{"formula": "CBrAs", "sg": "R3m", "case": "-1% biaxial strain in the (0001) plane", "xc": "PET-OMat-S+D3(BJ) (machine-learned potential)", "mean atomic volume [Å3/atom]": 27.9}
{"formula": "Pd5ZnAl2", "sg": "Cmmm", "xc": "DFT (PBEsol)", "mean atomic volume [Å3/atom]": 14.1}
{"formula": "CdInN", "sg": "P4/nmm", "xc": "rev-vdW-DF2", "mean atomic volume [Å3/atom]": 17.6}
{"formula": "LiICl2", "sg": "P63/mmc", "xc": "DFT (PBEsol)", "mean atomic volume [Å3/atom]": 26.4}
{"formula": "ordered Hg0.5Zn0.5S0.25Te0.75", "sg": "R3m", "xc": "Stillinger-Weber (force field)", "mean atomic volume [Å3/atom]": 28.2}
{"formula": "cinnabar cadmium(II) telluride", "xc": "DFT (PBEsol)", "mean atomic volume [Å3/atom]": 30.4, "experimental value": "CdTe (F-43m): volume 34.01 Å³/atom (diffraction)"}
{"formula": "Li2PtH6 (lithium hexahydridoplatinate(IV))", "sg": "Fm-3m", "xc": "OFR2", "mean atomic volume [Å3/atom]": 8.0}
{"formula": "Ba2HfSe4", "sg": "P21/m", "xc": "PET-OMat-S (machine-learned potential)", "mean atomic volume [Å3/atom]": 34.7}
{"formula": "Co2Cu5Al", "sg": "R-3m", "case": "-0.75% uniaxial strain along [0001]", "xc": "MACE-MPA-0 (machine-learned potential)", "mean atomic volume [Å3/atom]": 12.1}
{"formula": "Ru2CoAl3", "sg": "P4/mmm", "xc": "PET-OMat-S (machine-learned potential)", "mean atomic volume [Å3/atom]": 13.0}
{"formula": "ordered VPtS3Te0.5Se0.5", "sg": "P1", "case": "spins ferromagnetic", "xc": "r2SCAN+D3(BJ)", "mean atomic volume [Å3/atom]": 19.7}
{"formula": "Fe4ZnGaN2", "sg": "P-6m2", "xc": "DFT (PBEsol)", "remark": "doubtful: it relaxed to a cell whose proportions differ from the given one's by over 8%", "mean atomic volume [Å3/atom]": 10.3}